DFT results

| Crystal | Space group | System | Functional | Remark | V/N [Å³ per atom] | lab value |
|---|---|---|---|---|---|---|
| Fe7Ni | C2/m | +2% isotropic strain within the (001) plane | EAM (force field) | - | 11.8 | - |
| K4HfCO6 | Imm2 | - | CHGNet 0.3.0 (machine-learned potential) | - | 18.3 | - |
| TaSiC2 | P63mc | - | DFT (PBEsol) | - | 12.2 | - |
| In2AlSb3 | Imm2 | - | PET-OMat-S (machine-learned potential) | - | 34.2 | - |
| Ti2V3MoN6 | P3m1 | under 5 GPa | GFN1-xTB (tight binding) | doubtful: it relaxed to a cell whose proportions differ from the given one's by over 8% | 8.1 | - |
| Ga2BiBr | R3m | - | rev-vdW-DF2 | - | 33.4 | - |
| TaVO5 | Pm | under 15 GPa | PET-OMAD-S (machine-learned potential) | - | 10.6 | TaVO5 (Pnma) at ambient pressure: volume = 16.19 Å³/atom (diffraction) |
| beta-Si3N4 | - | under 8 GPa | DFT (PBEsol) | - | 10.2 | Si3N4 (P63/m) at ambient pressure: volume = 10.39 Å³/atom (150 K, diffraction) |
| ErReNi4 | F-43m | - | PET-OMat-S (machine-learned potential) | - | 13.5 | - |
| Li3Au | Fm-3m | - | DFT (PBEsol) | doubtful | 15.3 | volume = 15.64 Å³/atom (diffraction) |
| W2SeTe3 | P3m1 | under 4.5 GPa | DFT-LDA | - | 21.1 | - |
| Na4CuO3 | Cc | - | DFT (r2SCAN) | - | 14.1 | - |